V3As2 (P4/m): theory against experiment

Volume
- calculated, PBE: 14.64 Å³/atom
- calculated, r2SCAN: 15.08 Å³/atom
- calculated, SevenNet-l3i5 (machine-learned potential): 14.69 Å³/atom
- calculated, CHGNet 0.3.0 (machine-learned potential): 14.66 Å³/atom
- calculated, PBEsol: 14.11 Å³/atom
- calculated, BEEF-vdW: 14.7 Å³/atom
- measured: 14.78 Å³/atom (diffraction)

Lattice constant c
- calculated, PBEsol: 3.25 Å
- measured: 3.336 Å (single crystal, X-ray diffraction)

Lattice constant a
- calculated, PBEsol: 9.318 Å
- measured: 9.413 Å (single crystal, X-ray diffraction)